Computed values

lead sulphide (PbS) in I4/mmm / r²SCAN+rVV10 / volume 26.3 Å³/atom; vs lab value: PbS (Fm-3m): volume 26.15 Å³/atom (diffraction)